Computed values

Calculations on Cs2AgCoCl6 (P-3m1, no. 164) with WC yield a calculated minimum direct energy gap of 0.883 eV. Calculations on C5H4N2O2 (P2_1/m, no. 11) (external pressure of 2 GPa) with r2SCAN+D3(BJ) yield a calculated minimum direct energy gap of 3.011 eV. Calculations on calcium astatide (P-3m1, no. 164) (under biaxial strain of +2% in the (0001) plane) with HSE06+D3 yield a calculated minimum direct energy gap of 3.738 eV, a hole effective mass m_h* harmonically averaged over directions of 0.594 m_0, an energy relative to the unstrained structure of 3.130 meV/atom and a ⟨σ_∥⟩ (tension positive) of 0.561 GPa. Calculations on bromine (Cmce, no. 64) (external pressure of 4 GPa) with r2SCAN+D3(BJ) yield a calculated minimum direct energy gap of 1.708 eV. With DD-r2SCANH, we obtain for MgZn2F6 (P-31m, no. 162) a calculated minimum direct energy gap of 10.66 eV. Calculations on B8 beryllium selenide (external pressure of 2 GPa) with GW (G0W0 from r2SCAN) yield a calculated minimum direct energy gap of 3.487 eV. In the lab, BeSe (zincblende, F-43m) at ambient pressure shows a smallest direct gap of 5.5 eV (direct gap at zone centre). With HSE06 hybrid DFT, we obtain for ScY2AlGaN5 (Cm, no. 8) a calculated minimum direct energy gap of 3.429 eV and a hole effective mass m_h* harmonically averaged over directions of 1.826 m_0. Calculations on C14H14B2N2O12Pt (P-1, no. 2) (external pressure of 6 GPa) with DSH yield a calculated minimum direct energy gap of 4.408 eV. With r2SCAN meta-GGA, we obtain for KTaO3 (Pm-3m) (+0.5% biaxial strain in the (110) plane) a calculated minimum direct energy gap of 3.190 eV. As measured, unstrained KTaO3 (Pm-3m) has a smallest direct gap of 4.15 eV (295 K, spectroscopic ellipsometry). Calculations on LiTaS3 (Pnma, no. 62) (under biaxial strain of +3% in the (010) plane) with HSE06 hybrid DFT yield a calculated minimum direct energy gap of 1.745 eV. With B3LYP, we obtain for zinc-blende indium nitride (external pressure of 15 GPa) a calculated minimum direct energy gap of 1.163 eV. Measurements on InN (zincblende, F-43m) at ambient pressure find a band gap of 0.61 eV (direct). Calculations on C2N2Se2 (P2_12_12_1, no. 19) with HSE06+D3(BJ) yield a calculated minimum direct energy gap of 3.423 eV. Calculations on Si3H10Cl2N2O4 (P-1, no. 2) with DD-RSH-CAM yield a calculated minimum direct energy gap of 8.851 eV. With GW (G0W0 from r2SCAN), we obtain for Tl2TaSBr5 (I4mm, no. 107) a calculated minimum direct energy gap of 3.354 eV. With evGW0@r2SCAN, we obtain for carbon disulfide (P4_2/mnm, no. 136) (external pressure of 2 GPa) a calculated minimum direct energy gap of 5.176 eV. Calculations on PdTeO3 (P2_1/m, no. 11) with evGW0@PBEsol yield a calculated minimum direct energy gap of 1.938 eV and a median energy of optical transitions of 6.479 eV. With B3LYP, we obtain for zinc metavanadate (C2/m, no. 12) (at the lattice parameters of CdV2O6) a calculated minimum direct energy gap of 4.047 eV. When unstrained ZnV2O6 (C2/m) is measured, the smallest direct gap is 2.6 eV (powder, diffuse reflectance). Calculations on Ba2TlNbO6 (R-3, no. 148) with HSE06 hybrid DFT yield a calculated minimum direct energy gap of 3.966 eV. Calculations on Ba2PbSn2O7 (I4/mmm, no. 139) (external pressure of 10 GPa) with HSE06 hybrid DFT yield a calculated minimum direct energy gap of 4.978 eV. Calculations on SnSHCl (R3m) with mTASK yield a calculated minimum direct energy gap of 1.361 eV. Calculations on CuHgScTe3 (Cm, no. 8) with r2SCAN+SOC yield a calculated minimum direct energy gap of 0.954 eV. With r2SCAN meta-GGA, we obtain for BaNbSbO6 (P312, no. 149) a calculated minimum direct energy gap of 3.010 eV. With DFT (PBEsol), we obtain for zinc metasilicate ilmenite (under biaxial strain of +1% in the (10-10) plane) a calculated minimum direct energy gap of 3.891 eV. Calculations on Au2CdSiSe4 (I-42m, no. 121) (at the lattice parameters of Ag2CdSiSe4) with PBE0 yield a calculated minimum direct energy gap of 1.031 eV. Calculations on ordered CdS0.625Se0.25Te0.125 (P3m1, no. 156) with HSE06 hybrid DFT yield a calculated minimum direct energy gap of 0.608 eV. Calculations on YSc2Al2N5 (R3m, no. 160) with DFT-LDA (remark: doubtful: the gap is so narrow that the bands may be crossed or inverted) yield a calculated minimum direct energy gap of 1.016 eV. Calculations on KCaHgSb (P-43m) (on the lattice of KBaHgSb) with DFT (PBEsol) yield a calculated minimum direct energy gap of 0.972 eV. Calculations on calcium scandate (Pnma, no. 62) (external pressure of 5 GPa) with r2SCAN meta-GGA yield a calculated minimum direct energy gap of 4.012 eV. Calculations on NaSrSb (P6_3/mmc, no. 194) (+1% uniaxial strain parallel to [1-100]) with HSE06 hybrid DFT yield a calculated minimum direct energy gap of 0.262 eV, an energy relative to the unstrained structure of 0.080 meV/atom and a uniaxial stress (tension positive) of 0.116 GPa. With SCAN, we obtain for Rb2K2ZnP2 (R-3m, no. 166) (+3.6% uniaxial strain parallel to [1-100]) a calculated minimum direct energy gap of 1.205 eV. Calculations on KSrP (P4/nmm, no. 129) with DFT (PBEsol) yield a calculated minimum direct energy gap of 1.150 eV. With DFT (PBEsol), we obtain for Ba2HgSbBi (Cmc21) (+1.5% biaxial strain in the (001) plane) (remark: doubtful: the gap is so narrow that the bands may be crossed or inverted) a calculated minimum direct energy gap of 0.031 eV.